DFT-r2SCAN run on Ca2ZnGa7 (P-4m2) finished: density = 5.40 g/cm³, energy above competing phases = 1 meV/atom, cohesive energy = 2.98 eV/atom, states at Fermi level = 0.21 per eV per atom
an independent-particle absorption spectrum (r2SCAN, shifted to HSE06's gap) run on rhombohedral LaAlO3 (No. 167), gap: HSE06, wavelength: 589, thickness: 500 finished: calculated height of the onset of absorption above the band gap = 0.44 eV, refractive index at 589 nm = 2.05, birefringence at 589 nm = 0.017; vs expt.: refractive index 2 (single crystal, at 611 nm)
r2SCAN+rVV10 run on BaZn2O3 (Cmc21) finished: density = 5.95 g/cm³, energy above competing phases = 11 meV/atom, cohesive energy = 4.45 eV/atom
DFT-PBEsol run on pyrochlore Sm2Ti2O7 finished: shear modulus = 104 GPa, Young's modulus = 265 GPa
the Boltzmann equation for a metal (on r2SCAN's electron-phonon coupling, with PBEsol's spin-orbit correction) run on Sr2LuPt7P3 (I-4m2) finished: mean free path of electrons at 300 K in r2SCAN, with any correction for spin-orbit coupling = 5.9 nm, phonon-limited resistivity at 300 K = 71.07 μΩ cm, resistivity at 300 K of a square wire 8 nm wide in r2SCAN, with any correction for spin-orbit coupling = 78.2 μΩ cm, Drude lifetime of the electrons at 300 K in r2SCAN, with any correction for spin-orbit coupling = 13.0 fs, ratio of the highest to the lowest resistivity by direction in r2SCAN, with any correction for spin-orbit coupling = 3.50, phonon-limited resistivity at 300 K along the best direction in r2SCAN, with any correction for spin-orbit coupling = 54.15 μΩ cm
DFT-r2SCAN run on Fe3Pt4Cu (No. 123) finished: shear modulus = 86 GPa, Young's modulus = 229 GPa
Meep, on r2SCAN with the gap of HSE06 run on joegoldsteinite (MnCr2S4) finished: wire-grid extinction ratio at 248 nm = 40.1 dB, wire-grid transmittance at 248 nm = 43 %
r2SCAN+U run on La3VO6 (No. 36) finished: shear modulus = 45 GPa, Young's modulus = 120 GPa
DFT-HSE06 run on ordered MgSe0.2S0.8 (No. 166) finished: calculated least direct gap = 3.94 eV
r2SCAN+rVV10 run on CsMgPdF5 (No. 74) finished: energy of formation = -2.81 eV/atom
r2SCAN+rVV10 run on YBi2O4Br (No. 123), (001) slab (remark: may be polar) finished: surface energy = 1.14 J/m2
Boltzmann equation in the hybrid HSE06, with Sb's mass set to 24.3 run on wurtzite-derived Mg2SbN3, temperature: 300, grain: 50, mass of: Sb, mass: 24.3 finished: share of the lattice thermal conductivity that is tunnelling between modes at 300 K by the Boltzmann equation in HSE06, with one element's mass changed = 0.60 %, share of the heat-carrying phonons' scattering that is by four-phonon collisions at 300 K by the Boltzmann equation in HSE06, with one element's mass changed = 3.0 %, free path beyond which half of the heat is carried at 300 K by the Boltzmann equation in HSE06, with one element's mass changed = 151.5 nm, lattice thermal conductivity along a at 300 K by the Boltzmann equation in HSE06, with one element's mass changed = 54.51 W/(m K), lattice thermal conductivity along b at 300 K by the Boltzmann equation in HSE06, with one element's mass changed = 61.23 W/(m K), lattice thermal conductivity along c at 300 K by the Boltzmann equation in HSE06, with one element's mass changed = 69.61 W/(m K)
DFT-r2SCAN run on Al2SiSe (No. 122) finished: volume = 23.4 Å³/atom
Boltzmann equation in r2SCAN+rVV10, with S's mass set to 79 run on CsCeCuS3 (No. 63), temperature: 300, mass of: S, mass: 79.0 finished: mean lattice thermal conductivity at 300 K by the Boltzmann equation in r2SCAN, with one element's mass changed = 1.90 W/(m K), lattice thermal conductivity in its best direction at 300 K by the Boltzmann equation in r2SCAN, with one element's mass changed = 2.84 W/(m K), lattice thermal conductivity in its worst direction at 300 K by the Boltzmann equation in r2SCAN, with one element's mass changed = 0.85 W/(m K), ratio of the best direction's lattice thermal conductivity to the worst's at 300 K by the Boltzmann equation in r2SCAN, with one element's mass changed = 3.34, mean lattice thermal conductivity with one isotope of each element at 300 K by the Boltzmann equation in r2SCAN, with one element's mass changed = 1.91 W/(m K), mean width of the phonons, as a share of their frequency, at 300 K by the Boltzmann equation in r2SCAN, with one element's mass changed = 1.89 %
DFT-r2SCAN run on NaErF4 (I41/amd) finished: density = 5.83 g/cm³, energy above competing phases = 21 meV/atom
HSEsol run on Ba4P2O (No. 14) finished: energy of formation = -1.60 eV/atom
DFT-r2SCAN run on ordered AlAs0.5P0.5 (No. 115), (113) slab finished: surface energy = 1.18 J/m2
DFT-r2SCAN run on Cu3GaS4 (No. 121) finished: free path beyond which half of the heat is carried at 300 K by the Boltzmann equation in r2SCAN = 248.8 nm, share of the heat-carrying phonons' scattering that is by four-phonon collisions at 300 K by the Boltzmann equation in r2SCAN = 19.3 %
r2SCAN+rVV10 run on Ti3O3N2 (No. 63), (023) slab finished: surface energy = 1.23 J/m2
r2SCAN+rVV10 run on TlAgS (No. 62) finished: energy of formation = -0.28 eV/atom; vs expt.: formation enthalpy -72.91 kJ/mol (298 K, EMF)
r2SCAN+U run on Mn2FeWO6 (No. 1) finished: shear modulus = 53 GPa, Young's modulus = 142 GPa
r2SCAN+rVV10 run on Sc2Te (Pnma) finished: energy of formation = -0.95 eV/atom
DFT-HSE06 run on MgCd2Te3 (No. 9) finished: calculated least direct gap = 2.13 eV
r2SCAN+rVV10 run on SrPdPtAs2 (No. 14) finished: volume = 19.7 Å³/atom
DFT-r2SCAN run on monoclinic Ba2TiO4 finished: lattice thermal conductivity along a at 300 K by the Boltzmann equation in r2SCAN = 1.12 W/(m K), lattice thermal conductivity along b at 300 K by the Boltzmann equation in r2SCAN = 1.54 W/(m K), lattice thermal conductivity along c at 300 K by the Boltzmann equation in r2SCAN = 1.11 W/(m K), free path beyond which half of the heat is carried at 300 K by the Boltzmann equation in r2SCAN = 13.1 nm, mean lattice thermal conductivity with one isotope of each element at 300 K by the Boltzmann equation in r2SCAN = 1.24 W/(m K), share of the heat-carrying phonons' scattering that is by four-phonon collisions at 300 K by the Boltzmann equation in r2SCAN = 13.9 %
DFT-r2SCAN run on MnCo3Ge2 (No. 164) finished: shear modulus = 87 GPa, Young's modulus = 227 GPa
r2SCAN+rVV10 run on GaGeI (No. 63), (010) slab finished: surface energy = 0.12 J/m2
r2SCAN0 run on Dy3GaO6 (No. 36) (remark: without LO-TO splitting) finished: top optical phonon = 705 cm-1
HSE06+D3 run on MgAl2S4 (No. 164), temperature: 300 finished: lattice thermal conductivity along c at 300 K by the Boltzmann equation in HSE06 = 3.84 W/(m K)
DFT-r2SCAN run on Pd8Se (I4/mmm) finished: energy of formation = -0.02 eV/atom
r2SCAN+rVV10 run on tetragonal zircon BiVO4 (I41/amd) finished: volume = 14.2 Å³/atom; vs expt.: volume 14.63 Å³/atom (diffraction)
DFT-r2SCAN run on Hf2B3 (No. 63) finished: spin polarisation of the current, negative for the minority spin = 0.00 %, lowest plasma frequency of any direction = 3.80 eV, highest plasma frequency of any direction = 5.11 eV, resistivity times mean free path = 16.9 10⁻¹⁶ Ω m², resistivity times mean free path, along the best axis = 11.7 10⁻¹⁶ Ω m², resistivity times mean free path, along the worst axis = 22.6 10⁻¹⁶ Ω m²